DFT (r2SCAN) predicts that trigonal InGaAlN3 (No. 156) (5 GPa) has a lowest optical phonon frequency at Γ (imaginary shown as negative) of 90.81 cm-1, a directionally averaged lattice thermal conductivity κL at 300 K of 75.99 W m-1 K-1, a lattice thermal conductivity κ⊥ (normal to c) at 300 K of 91.39 W m-1 K-1, a c-axis κ_lat at 300 K of 45.20 W m-1 K-1 and a mean phonon thermal conductivity κph at 300 K, excluding phonon-isotope scattering of 78.43 W m-1 K-1.

DFT (PBEsol) gives orthorhombic RhCu3 (No. 25) (remark: without LO-TO splitting) an ω_max(Γ) of 273 cm-1.

rVV10 gives cubic TaCu3 (No. 221) an E_f of 0.33 eV per atom.

hybrid DFT (HSE06) gives monoclinic Mg2Ge4TeS2Se3 (No. 8) a calculated Eg of 0.84 eV.

In the lab, MnCo2Si (Fm-3m) shows a = 5.654 Å (L21, 298 K). DFT (r2SCAN) gives Heusler MnCo2Si a unit-cell parameter a of 5.584 Å, a density of 7.663 g cm⁻³, an average nearest-neighbour interatomic distance of 2.418 Å, a shortest center-to-vertex distance in the Co coordination polyhedron of 2.418 Å and a distance from cobalt to the furthest atom in its first coordination sphere of 2.418 Å.

PET-OMat-S (machine-learned potential) predicts that orthorhombic Ca2MgPAs (No. 36) (+2.4% biaxial strain parallel to (010)) has a total energy per atom referenced to zero strain of 7.918 meV/atom and an average of the two in-plane principal stresses (tension taken as positive) of 2.066 GPa.

MS0 predicts that orthorhombic TiPTe (No. 71) (same cell size and shape as TiPSe) has a calculated Eg of 0.00 eV.

DFT (PBEsol) predicts that tetragonal MgPt2In (No. 139) (biaxially strained by +3% in the (001) plane, cell otherwise fixed) has a lowest optical phonon frequency at Γ (imaginary shown as negative) of 66.29 cm-1.

DFT (r2SCAN) gives triclinic Zn6S2TeSe3 (No. 1) (under uniaxial strain of +1.5% in the [001] direction) (remark: without LO-TO splitting) an ω_max(Γ) of 305 cm-1.

r²SCAN+rVV10 predicts that Pd5Au (P4/mmm) has a mean atomic volume of 15.1 Å3/atom.

Experiment gives Mg2GeO4 (Fd-3m) at ambient pressure a volume of 10.01 Å³/atom (diffraction). DFT (r2SCAN) gives orthorhombic Mg2GeO4 (No. 74) (16 GPa) a mean atomic volume of 9.4 Å3/atom.

rMS-RPBEl predicts that orthorhombic CsKS2 (No. 44) has a mean atomic volume of 43.1 Å3/atom.

BEEF-vdW predicts that half-Heusler ZrPtSn (under uniaxial strain of +3% in the [001] direction) has a lowest optical phonon frequency at Γ (imaginary shown as negative) of 150.1 cm-1.

hybrid DFT (HSE06) gives orthorhombic In2SnTeO8 (No. 65) (6 GPa) a unit-cell parameter a of 6.580 Å, a unit-cell edge length b of 6.848 Å, a c lattice constant of 6.362 Å, a density of 6.997 g cm⁻³, an average nearest-neighbour interatomic distance of 1.950 Å and a shortest center-to-vertex distance in the Sn coordination polyhedron of 1.953 Å.

When unstrained La2O3 (P-3m1) is measured, the refractive index is 1.89 (at 2000 nm). HSE06+BSE predicts that hexagonal La2O3 (under uniaxial strain of -3% in the [11-20] direction) (remark: doubtful) has an electron–hole binding energy of the lowest direct excitonic state of 0.500 eV and a refractive index n at 589 nm with electron-hole interaction of 2.190.

DFT (PBEsol) gives tetragonal Co4Al3Ge (No. 123) a unit-cell parameter a of 2.836 Å, a c lattice constant of 11.32 Å, a density of 7.097 g cm⁻³ and an average nearest-neighbour interatomic distance of 2.437 Å.

BLYP predicts that monoclinic GeSiN2O (No. 8) (+1% biaxial strain parallel to (001)) has a calculated direct gap Eg,dir of 3.859 eV.

SCAN predicts that tetragonal LaAs2O4I (No. 123) has an electronic density of states near the Fermi level (within about 0.2 eV) of 0.063 states/eV per atom.

PET-OMat-S (machine-learned potential) gives GaAl2P3 (P63mc) a directionally averaged lattice thermal conductivity κL at 300 K of 42.95 W m-1 K-1, a lattice thermal conductivity κ⊥ (normal to c) at 300 K of 48.51 W m-1 K-1, a c-axis κ_lat at 300 K of 31.82 W m-1 K-1 and a mean phonon thermal conductivity κph at 300 K, excluding phonon-isotope scattering of 43.76 W m-1 K-1.

Experiment gives BaSi2 (Pnma) a formation enthalpy of -36.6 kcal/mol (298 K). DFT (r2SCAN) predicts that cubic BaSi2 has an E_f of -0.44 eV per atom.

DFT (PBEsol) predicts that BeO (P42/mnm) has a median optical transition energy of 13.69 eV.

HSE12 predicts that trigonal Lu2HfN3 (No. 164) has an electronic density of states near the Fermi level (within about 0.4 eV) of 0.137 states/eV per atom.

DFT (PBEsol) gives tetragonal MgGa2SiSb4 (No. 121) a lowest optical phonon frequency at Γ (imaginary shown as negative) of 46.15 cm-1.

M06-SX predicts that monoclinic Hg2Zn2STe3 (No. 6) has a calculated Eg of 0.35 eV.